{"compound": "MnNi₆Ga", "space_group": "P4/mmm", "system": "uniaxially strained by -1.6% along [001]", "method": "PBEsol", "energy relative to the unstrained cell [meV/atom]": 1.283, "uniaxial stress, positive in tension [GPa]": -2.273}
{"compound": "Cu₄P₂O₉", "space_group": "Pnma", "system": "at the lattice parameters of Ni₄P₂O₉", "method": "HSE06", "calculated band gap [eV]": 3.37}
{"compound": "copper aluminum telluride (CuAlTe₂)", "space_group": "Ama2", "method": "PBEsol", "volume [Å³ per atom]": 27.0}
{"compound": "NbRuCoAl", "space_group": "F4̄3m", "method": "LAK", "density of states within about 0.2 eV of the Fermi level [states/eV per atom]": 0.348, "mean Fermi velocity [10⁵ m/s]": 3.809, "spin polarisation near the Fermi level [%]": 99.33, "largest spin moment on one atom [μB]": 1.428}
{"compound": "Li2EuGeS4", "space_group": "I-42m", "system": "+1.5% biaxial strain in the (100) plane", "method": "PET-OMat-S (machine-learned potential)", "volume [Å³ per atom]": 21.2}
{"compound": "TlNaBi₂Ti₄O₁₂", "space_group": "Amm2", "method": "PBEsol", "remark": "doubtful", "electron effective mass [electron masses]": 0.48}
{"compound": "scandium digermanide (ScGe₂)", "space_group": "C2/m", "method": "PBEsol", "mean distance from the Ge site to its first shell of neighbours [Å]": 2.529}
{"compound": "C₂₀H₁₂F₂N₄O₄", "space_group": "C2/c", "system": "+1.5% (100) biaxial strain, out-of-plane dimension fixed", "method": "HSE06+D3(BJ)", "remark": "doubtful", "hole mass (harmonic mean over directions) [m_e]": 5.438}
{"compound": "Sr2TiOsO6", "space_group": "Fm-3m", "method": "SCAN+rVV10", "density of states within about 0.2 eV of the Fermi level [states/eV per atom]": 0.502}
{"compound": "ZrAgZn", "space_group": "P6̄2m", "method": "LDA", "formation energy [eV per atom]": -0.15}
{"compound": "Mo4GaGeC2", "space_group": "P-6m2", "system": "-4.5% uniaxial strain along [0001]", "method": "r²SCAN", "calculated band gap [eV]": 0.00}
{"compound": "WVSi4C6", "space_group": "P3m1", "method": "PBEsol", "formation energy [eV per atom]": 0.05}
{"compound": "Ce₂GeCl₂", "space_group": "P3̄m1", "system": "at 2 GPa", "method": "MS1", "density of states within about 0.2 eV of the Fermi level [states/eV per atom]": 0.818, "spin polarisation near the Fermi level [%]": 96.19, "largest spin moment on one atom [μB]": 0.893}
{"compound": "C22H14", "space_group": "P-1", "system": "at 0.5 GPa", "method": "SCAN+rVV10", "calculated smallest direct gap [eV]": 0.518, "observed": "C22H14 (P-1) at ambient pressure: optical gap 1.78 eV (10 K, reflectance and transmission)"}
{"compound": "La₅Y₃Sb₈", "space_group": "R3̄m", "system": "+2.25% (0001) biaxial strain, out-of-plane dimension fixed", "method": "PBEsol", "calculated band gap [eV]": 0.00}
{"compound": "ScAu₆Zn", "space_group": "C2/m", "system": "ordered variant in P4/mmm", "method": "HSE12s", "calculated band gap [eV]": 0.00}